Computed values

HSE06 run on BeGeN2 [Pna21] finished: computed least direct gap = 5.03 eV; vs observed: BeGeN2 (Pmc21): band gap = 4.9 eV (powder, diffuse reflectance)
r2SCAN+rVV10 run on Ge2TeS2 [Cc] finished: computed least direct gap = 1.72 eV
HSE06 run on scheelite-type ZrGeO4 finished: computed least direct gap = 5.90 eV
HSE06 run on In2ZnSiAs4 [I-42m] finished: computed least direct gap = 1.10 eV
HSE06 run on SbAsTe3 [C2/m] finished: computed least direct gap = 0.64 eV
HSE06 run on Ba3Mn2O8 [R-3m] finished: computed least direct gap = 3.74 eV, density = 5.32 g/cm³, energy above competing phases = 4 meV/atom; vs observed: density = 5.25 g/cm³
HSE06 run on IrMnO4 [I41md] finished: computed least direct gap = 1.54 eV
HSE06 run on Fe4MgBaO7 [Cc] finished: computed least direct gap = 2.20 eV, density = 4.98 g/cm³, energy above competing phases = 50 meV/atom
HSE06 run on Nb4Sr5O15 [P-3c1] finished: computed least direct gap = 4.50 eV, density = 5.48 g/cm³, energy above competing phases = -5 meV/atom; vs observed: band gap = 4.04 eV (powder, diffuse reflectance onset); Nb4Sr5O15 (phase not stated): density = 5.49 g/cm³ (from XRD lattice parameters)
HSE06 run on In2BeS4 [I-42m] finished: computed least direct gap = 2.75 eV
HSE06 run on As2Se5 [Fdd2] finished: computed least direct gap = 2.46 eV
HSE06 run on Ca3SbP [Pm-3m] finished: computed least direct gap = 1.22 eV
HSE06 run on C14H7O3N2Cl2F [P-1] finished: computed least direct gap = 3.26 eV
HSE06 run on Li4CaB2O6 [Pnnm] finished: computed least direct gap = 6.69 eV
HSE06 run on Pd2S3 [Pmmn] finished: computed least direct gap = 0.87 eV, computed band gap with spin-orbit coupling = 0.76 eV
HSE06 run on ScY2N3 [P-3m1] finished: computed least direct gap = 1.64 eV
HSE06 run on Cu2AlBS4 [I-4] finished: computed least direct gap = 2.98 eV
r2SCANh run on Sn2ZrSe4 [Pbam] finished: computed least direct gap = 1.41 eV, computed band gap with spin-orbit coupling = 1.35 eV, density = 5.02 g/cm³, energy above competing phases = 26 meV/atom
r2SCANh run on MoZn3N4 [Pmn21] finished: computed least direct gap = 3.49 eV, density = 5.99 g/cm³
HSE06 run on ZnBa2TeO6 [Fm-3m] finished: computed least direct gap = 2.62 eV
HSE06 run on Ba2CaB6O12 [R-3] finished: computed least direct gap = 7.33 eV
HSE06 run on YLi5O4 [P2/m] finished: computed least direct gap = 5.94 eV
HSE06 run on WY2O6 [P212121] finished: computed least direct gap = 4.85 eV
HSE06 run on Sc3Ga5O12 [Ia-3d] finished: computed least direct gap = 5.45 eV
HSE06 run on alpha-GaF3 finished: computed least direct gap = 7.77 eV; vs observed: band gap = 9.8 eV
HSE06 run on InAs finished: computed least direct gap = 0.43 eV; vs observed: band gap = 0.35 eV (zincblende, 300 K)
HSE06 run on C4H4N8 [P21/c] finished: computed least direct gap = 4.26 eV
HSE06 run on Na6Ca3U2O12 [C2] finished: computed least direct gap = 3.79 eV
HSE06 run on Ca2GeSiN4 [I-42m] finished: computed least direct gap = 2.70 eV
HSE06 run on rock-salt RbI [Fm-3m] finished: computed least direct gap = 4.84 eV; vs observed: band gap = 6.1 eV (rocksalt)
HSE06 run on SrH2Cl4 [Fddd] finished: computed least direct gap = 7.01 eV
HSE06 run on Li3OCl [P63/mmc] finished: computed least direct gap = 3.20 eV